{"compound": "AlBAs₂", "space_group": "R3m", "system": "silicon atom occupying an arsenic lattice site (next to 1 B), 1 in 14", "method": "DFT-LDA", "lattice constant a [Å]": 3.618, "lattice constant c [Å]": 18.61, "mean distance from the doped site to its nearest neighbour [Å]": 1.986, "change in volume per atom [%]": -0.841}
{"compound": "Sn2Ge5Si5", "space_group": "Pm", "method": "DFT (PBEsol)", "lattice constant a [Å]": 7.001, "lattice constant b [Å]": 4.056, "lattice constant c [Å]": 9.923}
{"compound": "ordered In₀.₅Al₀.₅P", "space_group": "P3m1", "system": "zinc atom occupying an aluminum lattice site, 11.1% Zn", "method": "DFT (PBEsol)", "lattice constant a [Å]": 3.986, "lattice constant c [Å]": 6.588, "mean distance from the doped site to its 4 nearest neighbours [Å]": 2.384, "change in volume per atom [%]": -0.446}
{"compound": "HfZrCN", "space_group": "R3m", "system": "molybdenum atom occupying a hafnium lattice site, 1 in 7", "method": "DFT (PBE)", "lattice constant a [Å]": 3.260, "lattice constant c [Å]": 16.00, "mean distance from the doped site to its 6 nearest neighbours [Å]": 2.300, "change in volume per atom [%]": -1.059}
{"compound": "ordered Ga₁.₅Al₀.₅NP", "space_group": "P3m1", "system": "oxygen atom occupying a nitrogen lattice site (next to 3 Al and 1 Ga), 1 in 8", "method": "DFT (PBEsol)", "lattice constant a [Å]": 3.549, "lattice constant c [Å]": 11.56, "mean distance from the doped site to its 4 nearest neighbours [Å]": 2.225, "change in volume per atom [%]": 2.141}
{"compound": "ordered In₀.₅Ga₀.₅P₀.₅As₀.₅", "space_group": "R3m", "system": "germanium atom occupying an indium lattice site, 1 in 7", "method": "DFT (PBE)", "lattice constant a [Å]": 4.130, "lattice constant c [Å]": 20.27, "mean distance from the doped site to its 4 nearest neighbours [Å]": 2.465, "change in volume per atom [%]": -0.586}
{"compound": "ordered Cd₀.₄Zn₀.₆Se₀.₆Te₀.₄", "space_group": "Cm", "system": "sulfur atom occupying a selenium lattice site (next to 4 Zn), 1 in 9", "method": "DFT (PBEsol)", "lattice constant a [Å]": 7.287, "lattice constant b [Å]": 4.208, "lattice constant c [Å]": 17.55, "mean distance from the doped site to its 4 nearest neighbours [Å]": 2.411, "change in volume per atom [%]": -0.891}
{"compound": "TiSiO₄", "space_group": "P2₁", "method": "DFT (PBEsol)", "lattice constant a [Å]": 5.588, "lattice constant b [Å]": 9.111, "lattice constant c [Å]": 5.589, "density [g/cm³]": 1.886, "mean distance to the nearest neighbour [Å]": 1.653, "β of the conventional cell [°]": 120.0}
{"compound": "shandite Rh₃Sn₂S₂", "system": "bismuth atom occupying a sulfur lattice site, 1 in 8", "method": "DFT (r2SCAN)", "lattice constant a [Å]": 5.690, "lattice constant c [Å]": 13.61, "mean distance from the doped site to its 3 nearest neighbours [Å]": 2.656, "change in volume per atom [%]": 2.068}
{"compound": "RhPt", "space_group": "R3̄m", "method": "DFT (PBEsol)", "lattice constant a [Å]": 2.725, "lattice constant c [Å]": 13.31}
{"compound": "MgZnSiO₄", "space_group": "I2₁2₁2₁", "system": "gallium atom occupying a zinc lattice site, 1 in 4", "method": "DFT (PBEsol)", "lattice constant a [Å]": 6.518, "lattice constant b [Å]": 6.889, "lattice constant c [Å]": 7.173, "mean distance from the doped site to its 4 nearest neighbours [Å]": 1.956, "change in volume per atom [%]": 1.509}
{"compound": "BiIn₃O₆", "space_group": "R3", "system": "cerium atom occupying an indium lattice site (site 1 of 3), 1 in 9", "method": "DFT (PBEsol)", "lattice constant a [Å]": 5.705, "lattice constant c [Å]": 14.87, "mean distance from the doped site to its 6 nearest neighbours [Å]": 2.303, "change in volume per atom [%]": 2.770}
{"compound": "LaAlO₃", "space_group": "Cmcm", "system": "magnesium atom occupying an aluminum lattice site (site 2 of 2), 1 in 6", "method": "DFT (r2SCAN)", "lattice constant a [Å]": 12.37, "lattice constant b [Å]": 7.040, "lattice constant c [Å]": 10.23, "mean distance from the doped site to its 4 nearest neighbours [Å]": 1.931, "change in volume per atom [%]": 0.482}
{"compound": "ordered Hf₀.₅Ti₀.₅SnS₄", "space_group": "P1", "system": "antimony atom occupying a tin lattice site (site 2 of 2), 1 in 4", "method": "PBE+D3(BJ)", "lattice constant a [Å]": 3.575, "lattice constant b [Å]": 6.302, "lattice constant c [Å]": 12.08, "mean distance from the doped site to its 6 nearest neighbours [Å]": 2.579, "change in volume per atom [%]": 0.510}
{"compound": "HfSeTe", "system": "sheet", "method": "DFT (PBEsol)", "lattice constant a [Å]": 3.795, "height between the outermost atoms [Å]": 3.335}
{"compound": "tetragonal WO₃", "space_group": "P4/ncc", "method": "DFT (r2SCAN)", "lattice constant a [Å]": 5.221, "lattice constant c [Å]": 7.946, "density [g/cm³]": 7.110, "mean distance to the nearest neighbour [Å]": 1.818, "shortest distance between two atoms [Å]": 1.739, "measured": "a = 5.288, c = 7.863 Å (diffraction); WO3 (monoclinic, P21/c): density = 7.2 g/cm³"}